DFT results

compound, symmetry, case, functional, remark, result, measured
delta2-molybdenum mononitride, -, +0.75% uniaxial deformation along [0001], DFT-PBE, -, average volume per atom 10.1 Å³/atom, unstrained MoN (P63mc): volume 10.01 Å³/atom (diffraction)
AlGa5As6, "Pm, monoclinic", -, DFT (LDA), doubtful: it includes the strain energy of another functional's geometry, E_f -0.34 eV/atom, -
SnTiBa2O6, "P4mm, tetragonal", -, rigid-ion Morse (force field), doubtful, average volume per atom 13.4 Å³/atom, -
cobalt disilicide, "Cmce, orthorhombic", -, GFN1-xTB (tight binding), -, average volume per atom 13.3 Å³/atom, CoSi2 (Fm-3m): volume 12.87 Å³/atom (diffraction)
RhAgCd2, Fm-3m, on the lattice of AuAgCd2, DFT-PBE, -, mean NN distance 2.934 Å; average distance from the Rh site to its 8 nearest neighbors 2.934 Å, -
tausonite (strontium titanium trioxide), -, -3% uniaxial deformation along [111], DFT (LDA), -, static dielectric constant 374.4, "unstrained SrTiO3 (Pm-3m): static permittivity 310 (300 K, at 10-1000 GHz)"
3R-MoS2, R3m, -, HSE06@PBE, -, computed E_gap 1.25 eV, -
FeLa2SiO6, "P-1, triclinic", -, PBE+U, -, net spin moment 0.00 μB/atom, -
SnHgAgMg, "F-43m, cubic", -, revPBE+D3(BJ), -, E_f -0.05 eV/atom, -
TaSiC2, "P3m1, trigonal", -, DFT-r2SCAN, -, E_f -0.11 eV/atom, -
AuMg4As3, P-6m2, -, revPBE, -, E_f -0.26 eV/atom, -
anti-CdI2-type ditantalum carbide, -, -0.5% (0001) biaxial strain, PET-MAD-S 1.6 (machine-learned potential), -, average volume per atom 13.7 Å³/atom, "unstrained Ta2C (P-3m1): volume 13.77 Å³/atom (293 K, diffraction)"
rock-salt rubidium fluoride, -, -, DFT-r2SCAN, -, bulk modulus B 31 GPa, "bulk modulus 26.68 GPa (rocksalt, 298 K, isothermal, from compiled elastic constants)"
Y4LaN5, "R-3m, rhombohedral", -, PET-MAD-S 1.6 (machine-learned potential), -, E_f -1.91 eV/atom, -
MgH4ZnO4, "P2/m, monoclinic", -2.4% (100) biaxial strain, PBE+D3(BJ), -, average volume per atom 7.7 Å³/atom, -
Pb3ZrTi2O9, Pm, -, SevenNet-l3i5 (machine-learned potential), -, frequency of the lowest Γ-point optical mode (negative values denote imaginary frequencies) 41.53 cm^-1, -
In2PAs, "R3m, rhombohedral", -, DFT-PBE, -, unit-cell parameter a 4.292 Å; unit-cell parameter c 21.05 Å; density 4.977 g/cm3; mean NN distance 2.607 Å, -
HfSnSO, P3m1, -, DFT-PBE, doubtful: it includes the strain energy of another functional's geometry, E_f -1.39 eV/atom, -
Rb2Sn2O3, R-3m, "+1% biaxial strain in the (0001) plane, other dimensions held", DFT-PBE, -, strain energy 1.135 meV atom⁻¹; average in-plane stress (tensile positive) 0.892 GPa, -
Al6TiTa, "P-6m2, hexagonal", -, DFT-PBEsol, -, density 5.171 g/cm3; mean NN distance 2.772 Å; unit-cell parameter a 5.567 Å; unit-cell parameter c 4.674 Å; average distance from the Ti site to its 12 nearest neighbors 2.811 Å, -
Cd2As3I, "C2/c, monoclinic", +1.5% (001) biaxial strain, PET-OMat-S (machine-learned potential), -, strain energy 2.709 meV atom⁻¹; average in-plane stress (tensile positive) 1.014 GPa, -
MoW3Se4Te4, "Pmm2, orthorhombic", -1% uniaxial deformation along [001], PBE0@PBE, -, computed E_gap 1.74 eV, -
Hg3Cd3S5Te, "P3m1, trigonal", -, Stillinger-Weber (force field), -, elastic stiffness c44 25.02 GPa; polycrystalline Poisson's ratio ν (Hill average) 0.305; polycrystalline longitudinal sound velocity 3.908 km/s; transverse elastic wave velocity in the polycrystal 2.069 km/s; ΘD (elastic) 231.5 K, -
SnInAg6, "P4/mmm, tetragonal", -, DFT-r2SCAN, -, "near-Fermi-level density of states (DOS, window half-width ≈ 0.2 eV) 0.295 states/eV per atom", -